Simulation summary

## NaSc2SbO6 [R3]
r2SCAN results
volume per atom: 12.1 Å3/atom

## Na2GeMoN4 [I-4]
r2SCAN results
volume per atom: 14.1 Å3/atom

## intermetallic AlCrRh4Ga2 [P4/mmm]
r2SCAN results
volume per atom: 13.5 Å3/atom

## copper aluminum indium sulfide (Cu4AlInS6) [Cm], +2% uniaxial strain along [001]
CHGNet 0.3.0 (machine-learned potential) results
volume per atom: 19.4 Å3/atom

## HgPb3S3Se [R3m]
SevenNet-l3i5 (machine-learned potential) results
volume per atom: 26.3 Å3/atom

## iridium mercury sulfide (IrHgS4) [P2/m]
SevenNet-0 (machine-learned potential) results
volume per atom: 20.1 Å3/atom

## strontium zinc hydride (Sr2ZnH6) [P-3m1]
M06-SX results
volume per atom: 11.7 Å3/atom

## Ti2SiGeO8 [I-4m2]
HSE06 results
volume per atom: 10.0 Å3/atom

## gallium tin iodide (Ga2SnI6) [R3]
r2SCAN+D3(BJ) results
volume per atom: 40.5 Å3/atom

## barium mercury phosphide (Ba2HgP2) [Cmc2_1]
PET-OMAD-S (machine-learned potential) results
volume per atom: 29.6 Å3/atom

## HfTi3C3Si [R3m], +0.5% uniaxial strain along [0001]
HSE06 results
volume per atom: 12.2 Å3/atom

## intermetallic Pd9AgBi2 [P4/mmm], at 6 GPa
r2SCAN results
volume per atom: 16.0 Å3/atom

## intermetallic Zr2TiRh3 [Immm]
PET-OMat-S (machine-learned potential) results
volume per atom: 17.3 Å3/atom

## C2H2Cl4 [P21/c]
rVV10 results
volume per atom: 17.3 Å3/atom

## In3Ga2P2As3 [Imm2], -3.6% biaxial strain in the (010) plane
HSE06 results
volume per atom: 23.9 Å3/atom

## strontium platinum silver arsenide (Sr2Pt4AgAs3) [P-4m2]
r2SCAN results
volume per atom: 20.2 Å3/atom

## Ru2PdNi3GeSi2 [Amm2], Amm2 order with 33% unlike pairs
r2SCAN results
volume per atom: 12.4 Å3/atom

## Fe7RhNi2 [P3m1]
PBEsol results
remark: doubtful
volume per atom: 10.6 Å3/atom

## intermetallic MoPt2 [Immm], at 12 GPa
r2SCAN results
volume per atom: 14.6 Å3/atom
experimental value: MoPt2 (Immm) at ambient pressure: volume = 15.06 Å³/atom (diffraction)

## NdScSb [I4/mmm]
HSE06 results
volume per atom: 27.4 Å3/atom

## Y2Ni8SiGe [Immm]
PET-OMat-S (machine-learned potential) results
volume per atom: 13.8 Å3/atom

## intermetallic TiFe4Ir [F-43m], spins parallel
LDA results
volume per atom: 11.4 Å3/atom

## Sn7Ge7Si2 [P3m1]
PBEsol results
volume per atom: 27.4 Å3/atom

## barium iridium oxide (Ba3IrO6) [Fm-3m]
r2SCAN results
volume per atom: 17.1 Å3/atom

## Ga5Al3P8 [Amm2], -1% uniaxial strain along [001]
r2SCAN results
volume per atom: 20.3 Å3/atom

## C20H17N3O3 [P1], at 4 GPa
rVV10 results
remark: doubtful: the cell isn't fully relaxed
volume per atom: 8.1 Å3/atom
experimental value: C20H17N3O3 (P1) at ambient pressure: volume = 10.45 Å³/atom (293 K, diffraction)

## uranium vanadium oxide (UV2O6) [C2/m]
PBEsol results
volume per atom: 11.6 Å3/atom

## intermetallic NbRhPtPd [P4mm]
HSE06 results
volume per atom: 15.2 Å3/atom

## β-W, -0.5% uniaxial strain along [110]
PBEsol results
volume per atom: 15.9 Å3/atom
experimental value: unstrained W (Pm-3n): volume = 16.42 Å³/atom (diffraction)

## lanthanum osmium indium boride (LaOs2In2B) [P4/mmm]
PBEsol results
volume per atom: 18.4 Å3/atom

## cadmium tin oxide (CdSnO2) [Pmn2_1]
PBEsol results
volume per atom: 15.3 Å3/atom

## intermetallic CoPd5 [R32], -1% biaxial strain in the (0001) plane
SevenNet-0 (machine-learned potential) results
volume per atom: 14.7 Å3/atom